First-principles data

1. Bi2Sb2S3 [R-3m]: LDA frequency of the lowest Γ-point optical mode (negative values denote imaginary frequencies) 38.75 cm^-1
2. RbNaS (rubidium sodium sulfide) [P4/nmm, no. 129]: HSE06 average volume per atom 28.0 A^3/atom [experimental value: volume 27.78 Å³/atom (diffraction)]
3. Rh-Pt-Al compound Rh₃PtAl₄ [Pmmm, no. 47]: r2SCAN+D3(BJ)+SOC N(E) within ~0.2 eV of EF 0.254 states/eV per atom
4. Ca₂ThS₄ (calcium thorium sulfide) [Cmmm, no. 65], -3% uniaxial strain along [001]: r2SCAN low-frequency dielectric constant 10.9
5. ZrSiC₂ [P6₃mc, no. 186]: PBEsol (remark: doubtful) calculated electronic band gap 0.63 eV
6. Ba₃In₂O₆ (barium indium oxide) [I4/mmm, no. 139], +3% shear strain between [110] and [001]: HSE06 calculated minimum direct band gap 2.887 eV, strain-induced change in total energy 2.025 meV per atom, shear stress τ 1.252 GPa
7. Mg-Ni-Pt-Zn compound MgNiPtZn [F-43m, no. 216]: PBEsol+DMFT calculated electronic band gap 0.00 eV
8. Rb₃VSe₄ (rubidium vanadium selenide) [I-43m, no. 217]: PBEsol calculated electronic band gap 1.19 eV
9. beta-AuTi₃: vdW-DF-C09 average volume per atom 16.1 A^3/atom [experimental value: volume 16.54 Å³/atom (diffraction)]
10. Zr-Ni-Cu compound ZrNiCu₄ [F-43m, no. 216], on the lattice of ZrAuCu4: PBEsol N(E) within ~0.2 eV of EF 0.466 states/eV per atom
11. Be2Nb [P6/mmm]: HSE06 θD^el 757.5 K
12. B₁₂AsP [R3m, no. 160]: PET-OMAD-S (machine-learned potential) aggregate shear-wave velocity VS 7.304 km/s, θD^el 1149 K
13. GaInPAs [Pmm2, no. 25]: HSE06 calculated minimum direct band gap 1.124 eV
14. antiperovskite ZnMn₃N: HSE06 magnetization M 2.29 μB/atom
15. ZnBiBr (zinc bismuth bromide) [Cmcm, no. 63], on the lattice of ZnBiI: r2SCAN+D3(BJ) nearest-neighbor distance averaged over all atoms 2.595 Å, average Br-site bond length (2 nearest neighbors) 2.538 Å
16. Ta₂NbC₂ (tantalum niobium carbide) [C2/c, no. 15]: PET-OMat-S (machine-learned potential) formation enthalpy -0.60 eV atom⁻¹
17. FeB (iron monoboride) [Cmcm, no. 63], -1.2% biaxial strain in the (001) plane: PBEsol frequency of the lowest Γ-point optical mode (negative values denote imaginary frequencies) 242.2 cm^-1
18. RbCsSc2S4 [P-6m2]: PBEsol θD^el 330.2 K
19. RbMgInF₄ (rubidium magnesium indium fluoride) [I4mm, no. 107]: r2SCAN electron effective mass m* 0.61 mₑ
20. Zn2Hg2SSe2Te [Pmm2]: LDA average volume per atom 25.2 A^3/atom
21. Ga6NP2As3 [P3m1]: rev-vdW-DF2 calculated electronic band gap 0.00 eV
22. LaYO₃ (lanthanum yttrium oxide) [P-3m1, no. 164]: evGW@r2SCAN calculated minimum direct band gap 6.232 eV
23. Sr4SbTe2Cl [I4/mmm], -1.2% biaxial strain in the (100) plane: r2SCAN strain-induced change in total energy 2.659 meV per atom, mean biaxial stress (tension positive) -1.010 GPa
24. AlInPSb [Pmm2, no. 25], at 1.5 GPa: r2SCAN average volume per atom 26.6 A^3/atom
25. MgHgS₂ (magnesium mercury sulfide) [Pmn2₁, no. 31], on the lattice of MgHgSe2: HSE06 nearest-neighbor distance averaged over all atoms 2.425 Å, average S-site bond length (first coordination sphere) 2.779 Å
26. Cs₃RbLi₂P₂ (cesium rubidium lithium phosphide) [Pm, no. 6], -3% uniaxial strain along [100]: r2SCAN frequency of the lowest Γ-point optical mode (negative values denote imaginary frequencies) 37.37 cm^-1, direction-averaged optical dielectric constant 5.450, mean long-wavelength refractive index 2.334
27. Ag2GeSiS4 [Fmm2]: PBEsol calculated minimum direct band gap 0.999 eV
28. Ba₂IrO₄ (barium iridium oxide) [I4/mmm, no. 139], +0.5% biaxial strain in the (110) plane: PBEsol frequency of the lowest Γ-point optical mode (negative values denote imaginary frequencies) 92.19 cm^-1
29. ZnCN₂ (zinc cyanamide) [I-42d, no. 122], at 2 GPa: r2SCAN frequency of the lowest Γ-point optical mode (negative values denote imaginary frequencies) 54.01 cm^-1
30. BaRuCdH₆ (barium ruthenium cadmium hydride) [Cm, no. 8]: r2SCAN frequency of the lowest Γ-point optical mode (negative values denote imaginary frequencies) 78.42 cm^-1, direction-averaged optical dielectric constant 5.382, mean long-wavelength refractive index 2.320
31. Sc-Ru-Pt compound Sc₂RuPt [P4/mmm, no. 123], +3% biaxial strain in the (100) plane: PET-OMAD-S (machine-learned potential) frequency of the lowest Γ-point optical mode (negative values denote imaginary frequencies) 110.4 cm^-1
32. KRb₂TeH [P4/mmm, no. 123]: PET-MAD-S 1.6 (machine-learned potential) average volume per atom 33.1 A^3/atom